Simulation summary

According to LDA, S2 Se2 V1 W1 [P3m1, No. 156] (remark: doubtful) has a volume of 17.7 Å³ per atom.

According to PBE, Ge1 Si1 Ti1 [F222, No. 22] has a density of states within about 0.2 eV of the Fermi level of 0.374 states/eV per atom.

According to MACE-MPA-0 (machine-learned potential), Ge3 N8 Si3 [C2, No. 5] has a formation energy of -0.53 eV per atom.

At the PBE+D3(BJ) level, Nb1 S1 Se7 W3 [P3m1, No. 156] (+2% uniaxial strain along [1-100]) shows a volume of 20.1 Å³ per atom.

At the vdW-DF level, Mn1 Te1 [P6$_{3}$/mmc, No. 194] (at 1 GPa) shows a magnetic moment of 0.00 μB per atom.

At the PBE level, Nb1 Si4 Ti3 [Pmmm, No. 47] (-0.75% biaxial strain in the (100) plane) shows a volume of 14.8 Å³ per atom.

According to rVV10, Mo3 O12 W1 [Pm, No. 6] has a lowest optical phonon at the zone centre (negative if imaginary) of 45.82 cm⁻¹.

As measured, unstrained Co1 Ti1 (Pm-3m) has a bulk modulus of 154 GPa. According to EAM (force field), Co1 Ti1 [Pm-3m, No. 221] (on the lattice of CoFe) has a bulk modulus of 349 GPa.